DFT results

FePtPdNi (Pmmm, No. 47), Al incorporated on the Pt sublattice, doped with 12.5% aluminum; DFT-PBEsol; density of states within about 0.4 eV of the Fermi level 0.965 states/eV per atom; spin polarisation near the Fermi level -56.57 %; net spin moment of the cell 34.96 μB; largest spin moment on one atom 3.092 μB
Co$_2$NiSi$_6$ (100) (I4/mmm, No. 139), thickness t = 7.6 Å; DFT-PBEsol; work function 5.10 eV
In$_2$GaAl$_3$SbAs$_5$ (Cm, No. 8); DFT (r2SCAN); electron effective mass 0.08 electron masses
AgO, slab model of the (101) surface, t ≈ 8 Å, outermost O atoms replaced with Se; DFT (LDA); work function 5.39 eV
In$_4$Se$_3$S (P3m1, No. 156), Hg incorporated on the In sublattice (site 3 of 4), 1/16 substitution; PBE+D3(BJ) (remark: doubtful: the moment doesn't fit the electron count, so bands are partly filled on this k-mesh); net spin moment of the cell 0.553 μB; largest spin moment on one atom 0.031 μB
In$_5$AlP$_6$ (P$\bar{4}$m2, No. 115), neutral In-on-P antisite (site 3 of 3), calculated in a cell of 24 atoms; DFT-PBE (remark: doubtful); net spin moment of the cell 0.180 μB; largest spin moment on one atom 0.061 μB
Ga$_2$AlSbAs$_2$ (Cm, No. 8); DFT (r2SCAN) (remark: doubtful: it includes the strain energy of another functional's geometry); formation energy -0.40 eV per atom
ZrPtS$_2$Se$_2$ (P3m1, No. 156), Ta incorporated on the Zr sublattice, 1/4 substitution; DFT (LDA) (remark: doubtful: it includes the strain energy of another functional's geometry); substitution energy 1.70 eV
Ge$_4$Se$_3$S, two-dimensional (2D) nanosheet; DFT-PBE; ionization energy 4.60 eV
Ga$_3$PAsSb (010) (Cm, No. 8), thickness t = 8.2 Å; PBE0@PBE; calculated smallest direct gap 2.445 eV
Al$_2$InGaO$_6$ (R3, No. 146); DFT-PBE (remark: doubtful: it includes the strain energy of another functional's geometry); energy of mixing from AlGaO3 and AlInO3 in the R3c structure 15.36 meV/atom
AuCu5 (P2/m), (001) surface, 12.8 Å film; EAM (force field); surface energy 1.31 J/m²
Ge$_7$Si$_5$ (P3m1, No. 156), Sb incorporated on the Si sublattice (site 4 of 5), 1/15 substitution; rev-vdW-DF2 (remark: doubtful: it includes the strain energy of another functional's geometry); substitution energy 0.86 eV
LaYH$_6$O$_6$ (P$\bar{6}$, No. 174), neutral missing H atom (site 2 of 2), calculated in a cell of 28 atoms; rVV10; net spin moment of the cell 1 μB; largest spin moment on one atom 0.610 μB
SrFe$_2$As$_2$ (I4/mmm, No. 139); PET-OMat-S (machine-learned potential); volume 18.4 Å³ per atom; vs measured: volume = 19.04 Å³/atom (diffraction)
SnGeS$_3$Se (C2/m, No. 12); PET-OMAD-S (machine-learned potential); transverse speed of sound in a polycrystal 2.496 km/s; elastic Debye temperature 295.4 K
Al$_5$P$_2$As$_3$ (I$\bar{4}$m2, No. 119); hybrid DFT (HSE06); calculated smallest direct gap 2.294 eV
Ge$_3$Si$_3$N$_8$ (P$\bar{6}$, No. 174), neutral Ge interstitial, calculated in a cell of 28 atoms; DFT-PBEsol; largest shift of a host atom 0.080 Å
TiSi (100) (Cmmm, No. 65), thickness t = 5.5 Å; WC; density of states within about 0.2 eV of the Fermi level 0.897 states/eV per atom
Mg$_2$ZnO$_3$ (P$\bar{3}$m1, No. 164), neutral missing Zn atom, biaxial ε$_∥$ = +3% in (0001) ({111} in cubic indices), 24 atoms/cell; DFT-PBE; calculated widest gap near the Fermi level 3.175 eV; calculated gap between filled and empty levels 0.000 eV
Ga$_3$SeS$_2$ (C2/m, No. 12), two-dimensional (2D) nanosheet, 1 monolayer; PBE+D3(BJ); ionization energy 6.04 eV
wurtzite AlP (10$\bar{1}$0), thickness t = 6.7 Å; LAK; electron affinity 3.74 eV
Li$_3$Sb (Immm, No. 71); DFT (r2SCAN); highest zone-centre vibration of the computed cell 406.7 cm⁻¹
NiO (R$\bar{3}$m, No. 166), neutral missing O atom, calculated in a cell of 28 atoms; RPBE; net spin moment of the cell 0.000 μB; largest spin moment on one atom 1.373 μB
WMo$_3$Se$_3$Te$_5$ (P3m1, No. 156), As incorporated on the Te sublattice (site 1 of 5), 1/15 substitution; optB88-vdW; substitution energy 0.59 eV
Sr$_2$AsH (P4/mmm, No. 123), Te incorporated on the As sublattice, biaxially strained by -1% in the ordered crystal's own (001) plane, 1 out of 8; DFT-PBE; density of states within about 0.4 eV of the Fermi level 0.091 states/eV per atom
In$_2$PSb (P3m1, No. 156), neutral Sb-on-In antisite (next to 1 P and 3 Sb), calculated in a cell of 36 atoms; DFT (r2SCAN); mean outward shift of the defect site's first shell of neighbours 0.125 Å; largest shift of a host atom 0.335 Å
Mg$_2$Zn$_3$S$_5$ (Cm, No. 8), neutral Mg-on-Zn antisite (site 3 of 3), calculated in a cell of 30 atoms; HSE06@PBE; calculated widest gap near the Fermi level 3.662 eV; calculated gap between filled and empty levels 3.662 eV
Cd$_4$Se$_3$S (P$\bar{4}$3m, No. 215); PBEsol+D3(BJ); volume 26.5 Å³ per atom
TiIrSi$_2$ (010) (P2$_1$/m, No. 11), thickness t = 8.0 Å; DFT-PBE; density of states within about 0.2 eV of the Fermi level 0.621 states/eV per atom
MgCd$_3$Te$_4$ (P3m1, No. 156), neutral missing Te atom (site 2 of 4), 32-atom host supercell, chemical potentials taken from the elemental phases; rVV10 (remark: doubtful: it includes the strain energy of another functional's geometry); formation energy 2.40 eV
In$_3$P$_2$As (11$\bar{2}$0) (P3m1, No. 156), thickness t = 8.4 Å; HSE06@PBE; calculated smallest direct gap 1.744 eV